{"compound": "ZrSnSe2S2", "space_group": "Pm", "system": "3:3 superlattice", "method": "PBE+D3(BJ)", "cell volume per atom [Å^3/atom]": 24}
{"compound": "Mg6SSe5", "space_group": "Cm", "method": "r2SCAN meta-GGA", "cell volume per atom [Å^3/atom]": 26}
{"compound": "PbFCl-type BaFBr", "method": "DFT (PBEsol)", "cell volume per atom [Å^3/atom]": 25, "measured": "volume 25.20 Å³/atom (diffraction)"}
{"compound": "Sn2Pb2S2SeTe", "space_group": "Pm", "system": "2 + 2 superlattice", "method": "PET-OMat-S (machine-learned potential)", "cell volume per atom [Å^3/atom]": 31}
{"compound": "Co2AgPd", "space_group": "P-6m2", "system": "1:1 superlattice", "method": "PBE+D2", "cell volume per atom [Å^3/atom]": 13}
{"compound": "ordered Si0.5Sn0.5", "space_group": "P-6m2", "method": "MACE-MPA-0 (machine-learned potential)", "cell volume per atom [Å^3/atom]": 28}
{"compound": "CoPd", "space_group": "P-6m2", "system": "1 + 1 superlattice", "method": "MEAM (force field)", "cell volume per atom [Å^3/atom]": 13}
{"compound": "ordered Cd0.5Hg0.5S0.5Te0.25Se0.25", "space_group": "Pm", "system": "2:2 superlattice", "method": "DFT (PBE)", "cell volume per atom [Å^3/atom]": 30}
{"compound": "CdHg2Zn3Se3S3", "space_group": "Cm", "system": "2:2 superlattice", "method": "DFT (PBE)", "cell volume per atom [Å^3/atom]": 25}
{"compound": "AlN", "space_group": "F-43m", "method": "DFT (PBEsol)", "cell volume per atom [Å^3/atom]": 10, "measured": "AlN (P63mc): volume 10.43 Å³/atom (diffraction)"}
{"compound": "ZnCdSeTe", "space_group": "Pmm2", "system": "1 + 1 superlattice", "method": "AM05", "cell volume per atom [Å^3/atom]": 28}
{"compound": "Ru (ruthenium metal)", "space_group": "Fm-3m", "method": "DFT (PBE)", "cell volume per atom [Å^3/atom]": 14, "measured": "Ru (P63/mmc): volume 13.55 Å³/atom (diffraction)"}
{"compound": "ordered Si0.5Ge0.5", "space_group": "I-4m2", "system": "3:3 superlattice", "method": "LAK", "cell volume per atom [Å^3/atom]": 22}
{"compound": "cubic CsSnBr3", "space_group": "Pm-3m", "method": "r2SCAN meta-GGA", "cell volume per atom [Å^3/atom]": 39}
{"compound": "bcc Fe", "space_group": "Im-3m", "method": "MS2", "cell volume per atom [Å^3/atom]": 11, "measured": "volume 11.76 Å³/atom (298 K, diffraction)"}
{"compound": "SbAsSSeI2", "space_group": "P21", "system": "2 + 2 superlattice", "method": "PBE+D3(BJ)", "cell volume per atom [Å^3/atom]": 29}